Computed values

TmAgGe (thulium silver germanide) in No. 189, -4.5% biaxial strain in the (0001) plane / LDA / volume: 18.3 Å³ per atom
NbVP2 in Imm2 / SevenNet-0 (machine-learned potential) / volume: 14.8 Å³ per atom
Cu2PbSnTe4 (copper lead tin telluride) in No. 82, +0.8% biaxial strain in the (100) plane / GGA-PBEsol / volume: 31.9 Å³ per atom
As2 In6 P3 Sb1 in No. 157, +2% biaxial strain in the (0001) plane / PBE+D3(BJ) / volume: 28.6 Å³ per atom
Ge2 Hf1 O8 Si1 in No. 5 / GGA-PBE / volume: 17.6 Å³ per atom
I1 In2 P1 in No. 160 / PBE+D3(BJ) / volume: 33.5 Å³ per atom
AgCuGa2Se4 (silver copper gallium selenide) in No. 82, -2% biaxial strain in the (001) plane / GGA-PBE / volume: 23.8 Å³ per atom
GaSb-I, +1% biaxial strain in the (001) plane / LDA / volume: 28.5 Å³ per atom
LaCoO3 in R-3c / GGA-PBE / volume: 11.4 Å³ per atom; vs experimental value: LaCoO3 (Pm-3m): volume = 11.15 Å³/atom (diffraction)
anatase-type ZrO2 / SevenNet-0 (machine-learned potential) / volume: 14.9 Å³ per atom; vs experimental value: ZrO2 (P21/c): volume = 11.74 Å³/atom (diffraction)
InAlN2 (indium aluminum nitride) in No. 156 / WC / volume: 13.1 Å³ per atom
Ta4Si3Ge in Pmmm / GGA-PBEsol / volume: 15.7 Å³ per atom
AgMg2GaS4 (silver magnesium gallium sulfide) in No. 31 / r²SCAN / volume: 22.1 Å³ per atom
MgSnBi2 intermetallic in No. 160 / GGA-PBE / volume: 32.8 Å³ per atom
NbW2Mo2Si10 (niobium tungsten molybdenum silicide) in No. 69, +1.6% biaxial strain in the (100) plane / PET-OMAD-S (machine-learned potential) / volume: 13.9 Å³ per atom
SrNbO2Se in P4/mmm, at 10 GPa / LDA / volume: 15.6 Å³ per atom